DFT results

PbSi3C2Ge2 (P3m1) | PBEsol | density of states within about 0.2 eV of the Fermi level: 0.220 states/eV per atom
TiWO5 (Amm2), +1.6% uniaxial strain along [010], other dimensions held | LDA | density of states within about 0.2 eV of the Fermi level: 0.085 states/eV per atom | energy relative to the unstrained cell: 3.796 meV/atom | uniaxial stress, positive in tension: 6.445 GPa
Ru4Co (R-3m), -1.2% biaxial strain in the (0001) plane | PBE | strain normal to the (0001) plane: 0.560 %
Ga2NP (P3m1) | PBE | density of states within about 0.2 eV of the Fermi level: 0.081 states/eV per atom
Zr2CN (Pnma) | LDA | volume: 12.0 Å³ per atom
Y2Ni3PCl (R3m), +2% uniaxial strain along [0001] | PBE | mean transverse strain: -0.756 %
ScVSi2 (Pmn2_1), -2% biaxial strain in the (001) plane | PW91 | calculated band gap: 0.00 eV
Y2BiO2 (I4/mmm) | PET-OMAD-S (machine-learned potential) (remark: without LO-TO splitting) | highest zone-center phonon frequency: 532 cm⁻¹
CaHfO2S (P4/mmm), at 9 GPa | PBE | lattice constant a: 4.011 Å | lattice constant c: 4.978 Å | density: 5.861 g/cm³ | mean distance to the nearest neighbour: 2.268 Å | shortest distance from O to its first shell of neighbours: 2.005 Å | longest distance from O to its first shell of neighbours: 2.005 Å
Sn3GeSi2N8 (Pm), +1.6% biaxial strain in the (010) plane | PBE | energy relative to the unstrained cell: 6.988 meV/atom | mean in-plane stress, positive in tension: 5.086 GPa
CSi7 (Amm2), -1.2% biaxial strain in the (100) plane | LDA | calculated band gap: 0.00 eV
spinel manganese(IV) oxide, spins ferromagnetic | PBEsol | largest spin moment on one atom: 2.812 μB [measured: MnO2 (P42/mnm): ordered moment 2.34 μB (for Mn)]
Al2Se2Te (R-3m) | PBE+D3 (remark: without LO-TO splitting) | highest zone-center phonon frequency: 352 cm⁻¹
CaPbCrNbO6 (F-43m) | r2SCAN (remark: doubtful) | hole mass (harmonic mean over directions): 2.539 m_e
MgBi2O5 (Cmcm), at 6 GPa | rSCAN | density of states within about 0.4 eV of the Fermi level: 0.266 states/eV per atom
Li3CrAl2O6 (P2_1/c) | PBE+U | net magnetic moment: 0.25 μB per atom
cubic perovskite potassium manganese trifluoride | PBE+U | largest spin moment on one atom: 4.538 μB [measured: ordered moment 5 μB (perovskite, for Mn)]
GeSi7 (P-43m), -3.6% biaxial strain in the (001) plane | PBEsol | lowest optical phonon at the zone centre (negative if imaginary): 82.08 cm⁻¹
HfZrN2 (P-6m2), +1.6% uniaxial strain along [1-100], other dimensions held | PET-OMat-S (machine-learned potential) | energy relative to the unstrained cell: 4.119 meV/atom | uniaxial stress, positive in tension: 6.864 GPa
NbTi3O8 (C2/m), +1.2% biaxial strain in the (001) plane | LAK (remark: doubtful) | density of states within about 0.4 eV of the Fermi level: 0.360 states/eV per atom
potassium dichloroargentate(I) (P-3m1) | PBEsol | hole mass (harmonic mean over directions): 1.373 m_e
wolframite nickel(II) tungstate, -3.6% uniaxial strain along [001], other dimensions held | r2SCAN | hole mass (harmonic mean over directions): 1.007 m_e | largest spin moment on one atom: 1.649 μB | energy relative to the unstrained cell: 16.13 meV/atom | uniaxial stress, positive in tension: -13.28 GPa [measured: NiWO4 (P2/c): ordered moment 2.25 μB (for Ni, by neutron diffraction, on a single crystal)]
InGa4PSb4 (R3m), +3% biaxial strain in the (10-10) plane, other dimensions held | vdW-DF-cx | density of states within about 0.2 eV of the Fermi level: 0.075 states/eV per atom
MnLi (Pm-3m) | PBE (remark: not the ground state; without LO-TO splitting) | highest zone-center phonon frequency: 396 cm⁻¹